Computed values

- PtSnY in Pnma: DFT (r2SCAN) bulk modulus 119 GPa
- orthorhombic Bi2O5Si in Cmc21: r²SCAN+rVV10 bulk modulus 87 GPa; vs measured: Bi2O5Si (monoclinic ferroelectric, Cc): bulk modulus = 69 GPa (300 K, high-pressure synchrotron powder XRD)
- TaZn3 in Pm-3m: DFT (r2SCAN) bulk modulus 146 GPa
- Ga2MgN4Si in I-42m: r²SCAN+rVV10 bulk modulus 197 GPa
- MgN5Ti4 in Immm: DFT (r2SCAN) bulk modulus 268 GPa
- Al8CaFe4 in I4/mmm: DFT (r2SCAN) bulk modulus 102 GPa
- I2O5Sb4 in P21/c: r²SCAN+rVV10 bulk modulus 35 GPa
- YCrO4F in C2/m: r²SCAN+U bulk modulus 77 GPa
- O5Y2Zr in C2/c: r²SCAN+rVV10 bulk modulus 156 GPa
- Li2Nb4O12Zn in P1: DFT (r2SCAN) bulk modulus 122 GPa
- O5SrTi2 in Cmcm: DFT (r2SCAN) bulk modulus 148 GPa
- AlPd2Y2 in C2/c: DFT (r2SCAN) bulk modulus 98 GPa
- Ni6SnZn in P-6m2: DFT (r2SCAN) bulk modulus 184 GPa
- BiSe2Y4 in Cmcm: DFT (r2SCAN) bulk modulus 71 GPa
- F6MgOs in R-3: DFT (r2SCAN) bulk modulus 28 GPa
- Cd2OTe in I-42d: DFT (r2SCAN) bulk modulus 66 GPa